Cs2PtI6 (Fm-3m): theory against experiment

Highest zone-center phonon (calculated without LO-TO splitting). Calculations give 174 cm⁻¹ with r2SCAN meta-GGA, 181.1 cm⁻¹ with DFT (PBEsol) and 177 cm⁻¹ with r²SCAN+rVV10. In the lab it is 180 cm⁻¹ (powder, far-infrared ATR-FTIR).

Lattice constant a. Calculations give 11.57 Å with r2SCAN meta-GGA, 11.28 Å with DFT (PBEsol), 11.7 Å with HSE06 hybrid DFT and 11.78 Å with DFT (PBE). Experiment gives 11.361 Å (diffraction), 11.37 Å (powder) and 11.158 Å (diffraction).

Band gap. Calculations give 1.27 eV with HSE06@PBE, 0.93 eV with LAK, 0.62 eV with DFT (PBE), 0.25 eV with optB88-vdW, 1.90 eV with PBE0, 0.50 eV with WC, 1.15 eV with HSE06 hybrid DFT, 0.75 eV with revTPSS, 0.30 eV with PBE+SOC, 1.10 eV with mBJ, 0.44 eV with DFT-LDA, 0.74 eV with r2SCAN meta-GGA, 0.36 eV with DFT (PBEsol) and 1.25 eV with HSEsol. Experiment gives 1.3 eV (optical gap, powder, UV-vis-NIR with integrating sphere).

Volume. Calculations give 40.37 Å³/atom with rev-vdW-DF2, 43 Å³/atom with r2SCAN meta-GGA, 44.23 Å³/atom with MS0, 36.85 Å³/atom with DFT-LDA, 39.97 Å³/atom with PET-OMAD-S (machine-learned potential), 45.92 Å³/atom with BLYP, 44.47 Å³/atom with HSE06 hybrid DFT, 37.91 Å³/atom with WC, 45.29 Å³/atom with DFT (PBE), 45.97 Å³/atom with MACE-MPA-0 (machine-learned potential), 44.77 Å³/atom with SevenNet-0 (machine-learned potential), 39.92 Å³/atom with DFT (PBEsol), 41.67 Å³/atom with MACE-MPA-0+D3(BJ) (machine-learned potential) and 41.86 Å³/atom with optB88-vdW. In the lab it is 38.59 Å³/atom (diffraction).